Calculated properties

At the r2SCAN level, monoclinic Al6SbAs5 [Cm, monoclinic] shows a mean atomic volume of 24.8 Å^3/atom.
According to PET-MAD-S 1.6 (machine-learned potential), monoclinic Ra4S3O [C2/m, monoclinic] (remark: doubtful: it relaxed to a cell whose proportions differ from the given one's by over 8%) has a mean atomic volume of 33.3 Å^3/atom.
According to r2SCAN, hexagonal Mo6As5P [P-62m, hexagonal] has a mean atomic volume of 15.9 Å^3/atom.
According to MACE-MPA-0+D3(BJ) (machine-learned potential), trigonal In3Ga5Se5S3 [P3m1, trigonal] has a mean atomic volume of 25.5 Å^3/atom.
At the OFR2 level, BaAgGe [P-6m2] shows a mean atomic volume of 27.8 Å^3/atom.
At the PBEsol0 level, tetragonal ZnGa2ZrN4 [I-4, tetragonal] shows a mean atomic volume of 12.2 Å^3/atom.
According to HSE06, tetragonal Sr3V2O6 [I4/mmm, tetragonal] has a mean atomic volume of 13.9 Å^3/atom.
Measurements on SiF4 (I-43m) at ambient pressure find a volume of 15.83 Å³/atom (diffraction). According to rVV10, SiF4 [I-43m] (at 4 GPa) has a mean atomic volume of 12.6 Å^3/atom.
At the LDA level, monoclinic Na2LaBiS4 [P2/m, monoclinic] shows a mean atomic volume of 23.5 Å^3/atom.
According to PET-OMat-S (machine-learned potential), HgZn2Se3 [Cc] has a mean atomic volume of 25.8 Å^3/atom.
In the lab, AgAlO2 (P63/mmc) shows a volume of 11.09 Å³/atom (diffraction). According to HSE03, AgAlO2 [P3m1] has a mean atomic volume of 10.7 Å^3/atom.
According to rVV10, monoclinic IBr [P2_1/c, monoclinic] (P = 3 GPa) has a mean atomic volume of 31.9 Å^3/atom.
According to PET-OMAD-S (machine-learned potential), InGaAl2O6 [R-3] (+1% uniaxial strain along [0001]) has a mean atomic volume of 10.7 Å^3/atom.
At the PET-OMat-S (machine-learned potential) level, KNa3O2 [P-4m2] shows a mean atomic volume of 16.7 Å^3/atom.
According to MACE-MPA-0 (machine-learned potential), orthorhombic Cu5Al [Cmmm, orthorhombic] has a mean atomic volume of 12.3 Å^3/atom.
At the r2SCAN level, rhombohedral SnGe5Pb2 [R3m, rhombohedral] shows a mean atomic volume of 29.1 Å^3/atom.